Simulation summary

[HSE06] orthorhombic ordered LaP0.2As0.8 [No. 71]: computed band gap = 0.00 eV
[SG4] Hf2Te3 [P21/m], (100) surface, 13.9 Å film: computed band gap = 0.00 eV
[WC] tetragonal LaCo2As2 (lanthanum cobalt arsenide) [No. 139], (101) face, 11.2 Å film: computed band gap = 0.00 eV
[r2SCAN] monoclinic CdPbAsP [No. 9]: computed band gap = 0.00 eV
[r2SCAN] monoclinic Ru-Pt-Ag compound Ru3Pt2Ag(010) slab [No. 8], 8.1 Å film: computed band gap = 0.00 eV
[HSE06] monoclinic Zr4NiS8 (zirconium nickel sulfide) [No. 12], (100) face, 4.2 Å film: computed band gap = 0.00 eV
[HSE06] trigonal Co-Pd compound Co5Pd3(11-20) slab [No. 156], 3.9 Å film: computed band gap = 0.00 eV
[r2SCAN0] BaSrCa6Se8 [Imm2]: computed band gap = 3.93 eV
[DD-RSH-CAM] alpha-LiAlO2 [R-3m]: computed band gap = 10.45 eV
[HSE12] Ta-Nb compound TaNb2, thin film exposing the (001) face, about 10 Å thick: computed band gap = 0.00 eV
[LDA] tetragonal USiS(100) slab [No. 129], 5.6 Å film: computed band gap = 0.00 eV
[LDA] cubic Cu2P (copper phosphide) [No. 225], (111) face, 6.2 Å film: computed band gap = 0.00 eV
[PBEsol+D3(BJ)] anti-Ruddlesden-Popper Sr4Sb2O: computed band gap = 1.09 eV
[HSE06] RhZn2Al6 [P-62m], (10-10) surface, 6.1 Å film: computed band gap = 0.00 eV
[HSE06] tetragonal NpNi2Ge2 (neptunium nickel germanide) [No. 139] (remark: not the ground state): computed band gap = 0.00 eV
[HISS+SOC] W2MoSiC4 [P3m1], (11-20) surface, 6.2 Å film (remark: doubtful: the cells may differ in a second way, such as a distortion that only some of them made, so their differences needn't come from the stated change): computed band gap = 0.00 eV
[HSE06] monoclinic FeCr2S4 (iron chromium sulfide) [No. 12], (001) face, 10.2 Å film: computed band gap = 0.00 eV
[HSE06] monoclinic ordered Sr2Al0.5Ga0.5Te4 [No. 6]: computed band gap = 0.00 eV
[HISS] SrMg2PtGa, (100) film, about 9 Å thick, with Al for the outermost Ga: computed band gap = 0.00 eV
[PBEsol] tetragonal ordered Ca2Au3InAl0.5Ga3.5 [No. 121]: computed band gap = 0.00 eV
[PBEsol] tetragonal VTaNbC3 (vanadium tantalum niobium carbide) [No. 107], (110) face, 6.5 Å film: computed band gap = 0.00 eV
[optB86b-vdW+U] tetragonal EuCo2Si2 (europium cobalt silicide) [No. 139]: computed band gap = 0.00 eV; vs expt.: band gap 0 eV (a metal, no gap)
[WC] CuO [I4/m], (100) surface, 10.3 Å film: computed band gap = 0.00 eV
[HSE06] La2Al2SiGeO10 [C2]: computed band gap = 6.02 eV